{"formula": "BST50", "sg": "#99", "xc": "r²SCAN+rVV10", "cell volume per atom [Å^3/atom]": 12.3}
{"formula": "Zr3HfS8", "sg": "#115", "xc": "DFT-PBEsol", "cell volume per atom [Å^3/atom]": 19.9}
{"formula": "In2NP", "sg": "P-6m2", "xc": "DFT (LDA)", "cell volume per atom [Å^3/atom]": 20.1}
{"formula": "β-dimolybdenum nitride", "case": "-1% axial strain in the [001] direction", "experiment": "unstrained Mo2N (I41/amd): volume 11.76 Å³/atom (diffraction)", "xc": "CHGNet 0.3.0 (machine-learned potential)", "cell volume per atom [Å^3/atom]": 12.2}
{"formula": "B8 aluminum arsenide", "experiment": "AlAs (F-43m): volume 22.67 Å³/atom (diffraction)", "xc": "WC", "cell volume per atom [Å^3/atom]": 18.1}
{"formula": "Li5F3Cl2", "sg": "#166", "case": "at 3 GPa", "xc": "DFT-PBEsol", "cell volume per atom [Å^3/atom]": 10.7}
{"formula": "zirconium titanate", "sg": "#7", "xc": "DFT-PBEsol", "cell volume per atom [Å^3/atom]": 10.9}
{"formula": "SnInScSiO7", "sg": "#1", "xc": "DFT-PBEsol", "cell volume per atom [Å^3/atom]": 13.1}
{"formula": "lithium nickel oxide", "sg": "#123", "xc": "vdW-DF", "cell volume per atom [Å^3/atom]": 8.5}
{"formula": "C15 V2Zr", "case": "(001) biaxial strain, ε = +2.4%", "experiment": "unstrained V2Zr (Fd-3m): volume 17.09 Å³/atom (diffraction)", "xc": "MACE-MPA-0 (machine-learned potential)", "cell volume per atom [Å^3/atom]": 16.8}
{"formula": "AlNb", "sg": "#65", "xc": "DFT (r2SCAN)", "cell volume per atom [Å^3/atom]": 16.8}
{"formula": "TiSiC2", "sg": "R3m", "xc": "PET-OMat-S+D3(BJ) (machine-learned potential)", "cell volume per atom [Å^3/atom]": 11.6}
{"formula": "KLaTi2O6", "sg": "P4/mmm", "xc": "MACE-MPA-0 (machine-learned potential)", "cell volume per atom [Å^3/atom]": 12.2}
{"formula": "Al9Nb2TaTi4", "sg": "#47", "case": "(010) biaxial strain, ε = +3%", "xc": "DFT (LDA)", "cell volume per atom [Å^3/atom]": 16.3}
{"formula": "GaIn3", "sg": "#65", "case": "at 4 GPa", "xc": "DFT (LDA)", "cell volume per atom [Å^3/atom]": 21.6}
{"formula": "Si2CSn", "sg": "#25", "case": "at 2.5 GPa", "xc": "DFT-PBE", "cell volume per atom [Å^3/atom]": 17.4}
{"formula": "corundum-type indium(III) oxide", "experiment": "volume 12.61 Å³/atom (diffraction)", "xc": "SevenNet-l3i5 (machine-learned potential)", "cell volume per atom [Å^3/atom]": 13.3}
{"formula": "KMnF3", "sg": "P4/mmm", "experiment": "KMnF3 (Pm-3m): volume 14.65 Å³/atom (293 K, diffraction)", "xc": "DFT-PBEsol", "cell volume per atom [Å^3/atom]": 14.6}
{"formula": "GaLiSTe", "sg": "#69", "case": "at 1 GPa", "xc": "SevenNet-l3i5 (machine-learned potential)", "cell volume per atom [Å^3/atom]": 20.5}
{"formula": "tetragonal Ru2Ge3", "experiment": "volume 14.76 Å³/atom (diffraction)", "xc": "DFT (r2SCAN)", "cell volume per atom [Å^3/atom]": 15.3}
{"formula": "Ta", "sg": "Im-3m", "case": "at 2 GPa", "experiment": "Ta (Im-3m) at ambient pressure: volume 18.01 Å³/atom (diffraction)", "xc": "BLYP", "cell volume per atom [Å^3/atom]": 18.6}
{"formula": "Pd6GeSi2", "sg": "P-62m", "case": "+1% uniaxial strain along [11-20]", "xc": "DFT (r2SCAN)", "cell volume per atom [Å^3/atom]": 14.5}
{"formula": "Fe4CdB4Pb", "sg": "Cmmm", "case": "at 4 GPa", "xc": "PET-OMat-S (machine-learned potential)", "cell volume per atom [Å^3/atom]": 10.9}
{"formula": "Mo3RuSi8", "sg": "#65", "case": "+1% axial strain in the [010] direction", "xc": "DFT-PBEsol", "cell volume per atom [Å^3/atom]": 15.0}
{"formula": "TiHfSr2O6", "sg": "#83", "case": "(001) biaxial strain, ε = -0.75%", "xc": "DFT-PBE", "cell volume per atom [Å^3/atom]": 13.0}
{"formula": "Sr2HfSnO6", "sg": "P4/mmm", "xc": "DFT-PBEsol", "cell volume per atom [Å^3/atom]": 13.6}
{"formula": "Ge2SiN4", "sg": "Cc", "xc": "DFT-PBEsol", "cell volume per atom [Å^3/atom]": 10.7}
{"formula": "In6WO12", "sg": "R-3", "experiment": "volume 12.19 Å³/atom (diffraction)", "xc": "PET-OMat-S+D3(BJ) (machine-learned potential)", "cell volume per atom [Å^3/atom]": 12.6}
{"formula": "AlMoB MAB phase", "sg": "#63", "case": "at 5 GPa", "experiment": "AlMoB (Cmcm) at ambient pressure: volume 11.61 Å³/atom (diffraction)", "xc": "SevenNet-l3i5 (machine-learned potential)", "cell volume per atom [Å^3/atom]": 11.5}
{"formula": "AlGaO3", "sg": "#155", "case": "(11-20) biaxial strain, ε = -3.6%", "xc": "MACE-MPA-0 (machine-learned potential)", "cell volume per atom [Å^3/atom]": 8.9}
{"formula": "Al2Ta3Ti3C4", "sg": "#156", "case": "(10-10) biaxial strain, ε = +1%", "xc": "MACE-MPA-0 (machine-learned potential)", "cell volume per atom [Å^3/atom]": 13.0}
{"formula": "ZrHf", "sg": "#187", "case": "(0001) biaxial strain, ε = -3%", "xc": "PET-OMat-S (machine-learned potential)", "cell volume per atom [Å^3/atom]": 22.0}